Pb3SSe2 (C2/m, No. 12), +1.2% equibiaxial strain in (001)
functional: HSEsol
computed smallest direct gap: 0.752 eV

Al4Se3S (P3m1, No. 156)
functional: GW (G0W0@PBE)
computed smallest direct gap: 3.301 eV

zinc-blende GeC (F-43m, No. 216), +2% equibiaxial strain in (001)
functional: PBE0@PBE
computed smallest direct gap: 4.799 eV

Tl2SnCl6 (Fm-3m, No. 225), pressurized to 1 GPa
functional: RPBE
computed smallest direct gap: 2.449 eV

orthorhombic tridymite (SiO2) (C2221, No. 20)
functional: PBE0@PBE
computed smallest direct gap: 8.124 eV
experiment: SiO2 (P42/mnm): optical gap 8.75 eV (single crystal, 290 K, optical absorption threshold)

SnSSe, two-dimensional crystal, biaxial in-plane strain ε = +1.6%
functional: PBE
computed smallest direct gap: 1.337 eV

In2GaAlN4 (Cm), +0.75% uniaxial strain along [100]
functional: PBE
computed smallest direct gap: 0.712 eV

SnCdZn2O4 (P1, No. 1)
functional: PBE
computed smallest direct gap: 1.141 eV

SnGeSi2O8 (Pm), +0.8% uniaxial strain along [001]
functional: PBEsol
computed smallest direct gap: 2.261 eV

Ga2AlAs3 (P3m1, No. 156), +2.4% equibiaxial strain in (0001)
functional: PBEsol
computed smallest direct gap: 0.329 eV

Hf2S3Se (P3m1, No. 156)
functional: HSE06@PBE
computed smallest direct gap: 2.336 eV

HfS2, two-dimensional crystal, uniaxial Δa/a0 = +2% at fixed transverse dimensions, with a the shortest lattice vector
functional: GLLB-SC
computed smallest direct gap: 3.265 eV

CuZn2GaS4 (I-42m, No. 121), [001] axis strained by +1.5%, remaining dimensions unchanged
functional: r²SCANh
computed smallest direct gap: 2.478 eV

cubic KNbO3, ε_biax = +3% in the (001) plane, all other strains zero
functional: HSE06
computed smallest direct gap: 3.237 eV

Bi2TiWO8 (C2, No. 5)
functional: HSE06
computed smallest direct gap: 3.101 eV

Ge3Si3N8 (Cc), +3% biaxial strain in the (001) plane, other dimensions held
functional: HSE06@PBE
computed smallest direct gap: 3.994 eV

K4AlTaCl12 (R-3m)
functional: rSCAN
computed smallest direct gap: 1.622 eV

Sn8S7Se (Fmm2, No. 42)
functional: HSE06
remark: doubtful
computed smallest direct gap: 1.060 eV

delafossite AgAlO2 (R-3m, No. 166)
functional: GW (G0W0@PBEsol)
computed smallest direct gap: 2.833 eV

TaBiS5 (Pm, No. 6)
functional: HSE06
remark: doubtful: the gap is so narrow that the bands may be crossed or inverted
computed smallest direct gap: 0.112 eV

CuScO2 (P63/mmc, No. 194), lattice fixed to that of CuInO2
functional: HSEsol
computed smallest direct gap: 3.840 eV
experiment: unstrained CuScO2 (3-layer polytype, R-3m): optical gap 3.88 eV (powder, UV-vis absorption spectra)

Al2SeS, two-dimensional crystal
functional: r2SCAN
computed smallest direct gap: 3.081 eV

Cu2ScAlO4 (C2/m), +1% uniaxial strain along [010]
functional: mBJ
computed smallest direct gap: 2.220 eV

Cs2Ge2Cl3Br3 (Cm, No. 8), ε_biax = +2.4% in the (001) plane, all other strains zero
functional: LDA
computed smallest direct gap: 0.558 eV